AlB2N3 (space group I-4m2, No. 119) (under biaxial strain of +0.8% in the (001) plane) was studied in MS2, where its volume equals 7.3 Å³/atom.
As measured, CaGeO3 (Pnma) has a volume of 10.32 Å³/atom (diffraction). CaGeO3 (space group R-3c) was studied in rSCAN, where its volume equals 14.3 Å³/atom.
Experiment gives Cs2TeCl6 (Fm-3m) a volume of 31.69 Å³/atom (diffraction). vacancy-ordered double perovskite cesium tellurium chloride was studied in PET-OMat-S (machine-learned potential), where its volume equals 35.5 Å³/atom.
Al2NP (space group R3m) (-2.4% biaxial strain in the (0001) plane) was studied in PBE+D3(BJ), where its volume equals 14.3 Å³/atom.
Within DFT-PBEsol, NbRuPtTi (space group P4mm, No. 99) is found to have a volume of 15.2 Å³/atom.
In experiments on unstrained Mg2Si (Fm-3m), the volume is 21.34 Å³/atom (diffraction). Mg2Si (magnesium silicide) (space group Fm-3m, No. 225) (+1.5% uniaxial deformation along [001]) was studied in PET-OMat-S (machine-learned potential), where its volume equals 21.7 Å³/atom.
As measured, unstrained SrF2 (Fm-3m) has a volume of 15.54 Å³/atom (diffraction). cubic strontium fluoride (space group Fm-3m, No. 225) (under biaxial strain of +0.75% in the (110) plane) was studied in PET-OMAD-S (machine-learned potential), where its volume equals 16.0 Å³/atom.
Within PET-OMAD-S (machine-learned potential), cubic Laves phase LuAl2 (space group Fd-3m) is found to have a volume of 18.8 Å³/atom.
Experiment gives TaAl3 (I4/mmm) at ambient pressure a volume of 15.75 Å³/atom (293 K, diffraction). Within DFT-PBEsol, D022 tantalum trialuminide (space group I4/mmm, No. 139) (under an applied pressure of 6 GPa) is found to have a volume of 15.0 Å³/atom.
wurtzite MgSe (space group P63mc) was studied in DFT-PBEsol, where its volume equals 26.1 Å³/atom.
Within PET-OMAD-S (machine-learned potential), Be4Se3S (space group P-43m) is found to have a volume of 16.2 Å³/atom.
half-Heusler LuPtSb was studied in DFT-PBEsol, where its volume equals 22.4 Å³/atom.